Computed values

PrMg2Rh [Cmcm]; r2SCAN with the coupling to phonons; Sommerfeld coefficient γ (r2SCAN, SOC-corrected where applicable): 9.03 mJ/(mol K²)
monoclinic ZnMoO2 [C2/m], (301) slab; r²SCAN; surface energy per unit area: 0.70 J/m2
hexagonal ScNiSn [P-62m]; r²SCAN; V/N: 17.5 A^3/atom [experiment: ScNiSn (Pnma): volume 18.03 Å³/atom (diffraction)]
orthorhombic silver chromate [Pnma]; the Bethe-Salpeter equation (on r2SCAN's bands); lowest singlet exciton binding energy from the Bethe–Salpeter equation: 0.506 eV; singlet–triplet energy gap ΔE_ST: 133.7 meV; splitting between the lowest singlet and the first non-dark singlet: 0.000 meV; splitting between the lowest singlet and the lowest bright exciton: 0.000 meV
triclinic Cu2InAlSeS3 [P1]; r2SCAN with the gap of HSE06, with independent particles; max. principal RI (λ = 1310 nm): 2.61
Sr2LuPaO6 [P21/c], (001) surface; r²SCAN; surface energy per unit area: 1.08 J/m2
monoclinic indium metaphosphate [Cc]; r²SCAN; optical permittivity ε_opt: 2.55; lowest optical phonon frequency at Γ: 76 cm⁻¹; wavenumber of the highest vibrational mode at the Brillouin zone center with TO–LO splitting: 1330 cm⁻¹; mean wavenumber of the polar vibrational modes: 236 cm⁻¹
trigonal calcium magnesium nitride [P-3m1], gap: HSE06; the Bethe-Salpeter equation (on r2SCAN's bands, from HSE06's gap); optical gap (first bright exciton, based on the HSE06 fundamental gap): 3.18 eV
orthorhombic Ti5ON4 [Immm]; isotropic Eliashberg theory in PBEsol; isotropic Migdal–Eliashberg critical temperature: 19.6 K
tetragonal CuAlGeSe4 [I-4]; r2SCAN+rVV10; calculated density: 4.95 g/cm^3; decomposition energy (negative if stable): -13 meV/atom; atomization energy per atom: 3.81 eV/atom [experiment: CuAlGeSe4 (tetragonal): density 4.75 g/cm³]
scheelite-type KTcO4 [I41/a]; r²SCAN; ΔH_f: -1.85 eV/atom [experiment: formation enthalpy -1035.1 kJ/mol (298 K)]
monoclinic AgZnGaSe3 [Cm]; an optimally tuned hybrid (PBE-based); tuned fraction of short-range exact exchange: 32.1 %; mean-square spread of the Wannier orbital chosen for optimal tuning: 2.53 Å²
monoclinic HfSnO4 [P2/c], temperature: 300; Boltzmann equation in r2SCAN; BTE-calculated mean phonon thermal conductivity κ_ph at room temperature using the r²SCAN functional: 15.84 W/m·K; minimum over directions of the r2SCAN lattice thermal conductivity (LTC) at room temperature: 12.81 W/m·K; maximum-to-minimum directional phonon thermal conductivity ratio at room temperature from the r²SCAN functional: 1.42; r2SCAN average phonon linewidth-to-frequency ratio at room temperature: 1.1 %; fractional contribution of intermode tunnelling to κ_ph at room temperature from the phonon Boltzmann equation in r2SCAN: 1.94 %
hexagonal Ba5V3O13 [P6_3/m]; r²SCAN; modulus of elasticity in shear: 26 GPa; Young's modulus of elasticity: 70 GPa
cubic K3SbSe3 [P2_13]; HSE06; calculated band gap: 3.10 eV
Sc2CuS [Cmcm]; r²SCAN; calculated density: 4.34 g/cm^3; decomposition energy (negative if stable): -1 meV/atom; atomization energy per atom: 4.92 eV/atom; electronic DOS g(E_F): 0.49 per eV per atom
β-ditantalum nitride; r²SCAN; E_p,mid/E_p,max of the three principal plasma energies: 0.63; fraction of incident solar radiation absorbed by a flat surface: 47 %; visible light transmittance of a film 10 nm thick: 20 %; plasmonic quality factor −ε_1/ε_2 at 633 nm: 0.00; 633 nm reflectivity: 52 %; polarization contrast in reflectance at 633 nm: 14 points
orthorhombic silicon monoselenide [Cmc2_1]; HSE06; calculated lowest direct bandgap: 0.99 eV; calculated band gap in the presence of spin-orbit coupling: 0.90 eV
hexagonal PrRh6P4 [P-6]; r²SCAN; width of the photon-energy interval showing hyperbolic behaviour: 0.00 eV; metric chroma (C*): 3; CIELAB lightness: 77; a* (+ red, − green): -3; colour coordinate b*: 0.0; lowest plasma energy ħω_p over all polarisations: 1.80 eV
tetragonal Mg2CoIr5B2 [P4/mbm]; Meep, on r2SCAN; photomask dense-line image contrast: 96.1 %; mask-induced best-focus difference between two pitches: 6.1 nm
orthorhombic Ta3Mo [Immm]; r2SCAN, from the Fermi surface; ⟨ω_p⟩: 6.44 eV
AgBiP2S6 [P-1]; HSE06, with r2SCAN's spin-orbit correction; calculated photodiode E_g: 1.59 eV
schafarzikite-type zinc antimonite, temperature: 900, carriers: holes, doping: 19; r²SCAN; μ_h (AMSET, 900 K, second-best axis): 1 cm2/V·s; polar optical phonon (POP) fraction of intrinsic hole scattering at 900 K: 97 %; inverse hole lifetime due to polar phonons in the impurity-free crystal at 900 K: 830.5 per ps; μ_p from AMSET at 900 K and 10¹⁹ holes/cm³: 1 cm2/V·s; AMSET electrical conductivity at 900 K for a hole concentration of 10¹⁹ cm⁻³: 1 S/cm; AMSET best-axis power factor S²σ at optimal hole doping at 900 K: 6.1 μW/(cm K²)
beta-nickel diarsenide; r²SCAN; calculated density: 7.10 g/cm^3; decomposition energy (negative if stable): -55 meV/atom; atomization energy per atom: 3.73 eV/atom; electronic DOS g(E_F): 0.39 per eV per atom [experiment: density 7.091 g/cm³ (rammelsbergite, X-ray density)]
monoclinic Sc5O [C2/c]; r2SCAN, with independent particles; film extinction coefficient at 193 nm: 1.66; film RI at 193 nm: 1.16
Y3ScO6 [R3]; HSE06; calculated lowest direct bandgap: 6.26 eV
orthorhombic TlCuHfS3 [Cmcm]; r2SCAN+rVV10; calculated density: 7.18 g/cm^3; decomposition energy (negative if stable): -74 meV/atom; atomization energy per atom: 4.91 eV/atom
tetragonal AgCuZnSiTe4 [I-4], carriers: holes, per-atom: 0.05; r²SCAN; r2SCAN T_c for p-type doping of 0.05 holes per atom: 0.0 K; r2SCAN superconducting transition temperature from anisotropic theory with 0.05 holes per atom: 0.0 K; r2SCAN λ_ep at a hole doping of 0.05 h⁺/atom: 0.19; r2SCAN logarithmically averaged phonon energy ħω_log at a doping of 0.05 holes per atom: 9.8 meV
monoclinic La3BiO6 [C2/m]; r²SCAN; magnetic moment: 0.00 Bohr magnetons per atom
KSrNb2O6F [Ima2]; r²SCAN; calculated density: 4.63 g/cm^3; decomposition energy (negative if stable): 13 meV/atom; atomization energy per atom: 6.15 eV/atom
tetragonal Ba3Zr2O7 [I4/mmm]; r2SCAN0; calculated lowest direct bandgap: 6.03 eV; calculated density: 6.17 g/cm^3; decomposition energy (negative if stable): -1 meV/atom
trigonal La4Ge2I3 [P-3m1]; rev-vdW-DF2; V/N: 35.0 A^3/atom